Calculated properties

Within rVV10, tetragonal SnTe$_3$ (tin telluride) (P4/nmm) (input structure in space group P21/m) is found to have a formation energy from the elements of -0.11 eV/atom. YBa2Ag3O6 (P4/mmm) was studied in hybrid DFT (HSE06) (remark: doubtful: it includes the strain energy of another functional's geometry), where its formation energy from the elements equals -1.61 eV/atom. Within DFT-PBEsol, rhombohedral intermetallic Sc$_2$Rh$_4$ZnSn (R-3m) is found to have a formation energy from the elements of -0.87 eV/atom. Within PET-OMat-S+D3(BJ) (machine-learned potential), Ba2UAu2S5 (C2/m) is found to have a formation energy from the elements of -1.34 eV/atom. Within hybrid DFT (HSE06), K2MgZrSe3S (P1) is found to have a formation energy from the elements of -1.51 eV/atom. cubic intermetallic CaZn (Pm-3m) was studied in hybrid DFT (HSE06) (remark: doubtful: it includes the strain energy of another functional's geometry), where its formation energy from the elements equals -0.19 eV/atom. Within r2SCAN+SOC, tetragonal GeBi$_2$Te$_4$ (I-4m2) (remark: doubtful: it includes the strain energy of another functional's geometry) is found to have a formation energy from the elements of -0.01 eV/atom. Experiment gives GeBi2Te4 (R-3m) a formation enthalpy of -149.8 kJ/mol (powder, 298 K, EMF of concentration cells). Ti3NbSi2 (Fmm2) was studied in DFT-PBEsol, where its formation energy from the elements equals -0.73 eV/atom. Within hybrid DFT (HSE06), Hf2PdSb3 (P-4m2) is found to have a formation energy from the elements of -0.62 eV/atom. triclinic Li$_2$HAsS$_4$ (P1) was studied in DFT-PBEsol, where its formation energy from the elements equals -0.55 eV/atom. Rb2MgF2I2 (I4/mmm) was studied in SevenNet-0 (machine-learned potential), where its formation energy from the elements equals -2.16 eV/atom. rhombohedral BaPb$_2$Ta$_2$O$_8$ (barium lead tantalum oxide) (R3m) was studied in SevenNet-l3i5+D3(BJ) (machine-learned potential), where its formation energy from the elements equals -2.34 eV/atom. Within DFT-PBEsol, monoclinic intermetallic Mg$_2$NiAu$_3$Zn$_{10}$ (Cm) is found to have a formation energy from the elements of -0.18 eV/atom. Sc4NiZnAlGa (R3m) was studied in DFT (r2SCAN), where its formation energy from the elements equals -0.52 eV/atom. Within BEEF-vdW, rhombohedral ordered CdAl$_{0.5}$In$_{1.5}$S$_4$ (R-3m) (remark: doubtful: it includes the strain energy of another functional's geometry) is found to have a formation energy from the elements of -0.72 eV/atom. Within DFT (r2SCAN), monoclinic Ge$_2$ZrSnO$_6$ (Pm) is found to have a formation energy from the elements of -2.07 eV/atom.